Simulation summary

HSE06 predicts that monoclinic lithium orthotantalate in P2/c has an average volume per atom of 9.3 Å^3/atom. Experiment gives it a volume of 9.40 Å³/atom (diffraction).
r2SCAN+U predicts that monoclinic Mn$_{3}$CrO$_{8}$ in P2/m has a volumetric swelling on lithium uptake of 17.8 %, an average lithium insertion voltage of 3.36 V, an average Li binding energy at interstitial sites of 3.36 eV atom⁻¹, a number of Li atoms inserted per formula unit of 2 and an energy above competing phases after full Li insertion of 54 meV atom⁻¹.